First-principles data

Compound; Symmetry; System; Theory; Result; experiment
Hg6SeTe5; P-4m2; -; WC; cell volume per atom 33.9 A^3/atom; -
InAlP2; I-42d; -; GFN1-xTB (tight binding); softest optical mode frequency at q = 0 (negative if unstable) 70.38 1/cm; -
lanthanum oxyselenide; I4/mmm; +0.5% biaxial strain in the (001) plane; PET-OMat-S (machine-learned potential); cell volume per atom 21.0 A^3/atom; unstrained La2O2Se (P-3m1): volume = 20.44 Å³/atom (diffraction)
Mg4ZnTe5; R3m; -; vdW-DF2; enthalpy of formation -0.92 eV per atom; -